Calculated properties

## MgBeSi₂As₄ (I4̄, No. 82), (001) in-plane biaxial strain of -3%
MN15 results
calculated minimum vertical band gap: 3.028 eV
strain energy: 14.05 meV per atom
direction-averaged in-plane stress σip (positive for tension): -3.639 GPa

## Tl2NbO3F (I4mm)
LAK results
calculated minimum vertical band gap: 3.162 eV

## CaZrNb₂O₈ (I4̄m2, No. 119)
SCAN+rVV10 results
calculated minimum vertical band gap: 3.694 eV

## FeGaAl (I4mm, No. 107), at 4 gigapascals
DFT (r2SCAN) results
calculated minimum vertical band gap: 0.655 eV

## C₆H₆In₂I₂Se₄ (P1̄, No. 2), at 1 gigapascals
HSE06+D3 results
calculated minimum vertical band gap: 3.408 eV

## Cs₂InBiI₆ (R3, No. 146), sheared by +2.25% between the [11̄00] and [0001] axes
DFT (r2SCAN) results
remark: doubtful: the cells may differ in a second way, such as a distortion that only some of them made, so their differences needn't come from the stated change
calculated minimum vertical band gap: 0.544 eV

## Pb2SnMgTe4 (R-3m)
DFT (r2SCAN) results
calculated minimum vertical band gap: 0.851 eV

## Cd₂InSbO₆ (R3, No. 146), uniaxial strain ε = +1.5% along [0001]
TASK results
calculated minimum vertical band gap: 2.172 eV

## TaMnCoAl (F4̄3m, No. 216), (110) in-plane biaxial strain of +2.4%
DFT (r2SCAN) results
calculated minimum vertical band gap: 0.339 eV

## Cu2CdHfSe4 (I-42m), +0.5% uniaxial strain along [001]
DFT (PBEsol) results
calculated minimum vertical band gap: 1.050 eV

## In₃Al₃As₄P₂ (Cm, No. 8), at 0.5 gigapascals
evGW@r2SCAN results
calculated minimum vertical band gap: 1.906 eV

## SrH2S2 (P-3m1)
revPBE0 results
calculated minimum vertical band gap: 5.741 eV

## α-NbO₂, +1% (001) biaxial strain, out-of-plane dimension fixed
DSH results
calculated minimum vertical band gap: 1.728 eV

## α-cristobalite SiO2 (P41212)
hybrid DFT (HSE06) results
calculated minimum vertical band gap: 7.337 eV
measured: SiO2 (P42/mnm): optical gap = 8.75 eV (single crystal, 290 K, optical absorption threshold)

## C₆H₇NO₃ (P2₁/m, No. 11), at 1.5 gigapascals
HSE06+D3(BJ) results
calculated minimum vertical band gap: 4.344 eV

## CdIn₄P₄S (R3m, No. 160), (0001) in-plane biaxial strain of +1%
PBEsol+D3 results
calculated minimum vertical band gap: 0.517 eV